tetrairon mononitride [Pm-3m] was studied in PET-OMat-S (machine-learned potential), where its mean atomic volume equals 10.8 Å^3/atom. In experiments on Fe4N (P-43m), the volume is 10.89 Å³/atom (diffraction).

Within r2SCAN meta-GGA, PbSi₉ [R3m] (at a pressure of 4 GPa) is found to have a mean atomic volume of 20.8 Å^3/atom.

Within r2SCAN meta-GGA, KCNS [Pbcm] is found to have a mean atomic volume of 20.9 Å^3/atom. In the lab, it shows a volume of 20.93 Å³/atom (diffraction).

AlAgPt₂Mo₁₂ [P2/m] (under biaxial strain of -1% in the (010) plane) was studied in EAM (force field), where its mean atomic volume equals 16.0 Å^3/atom.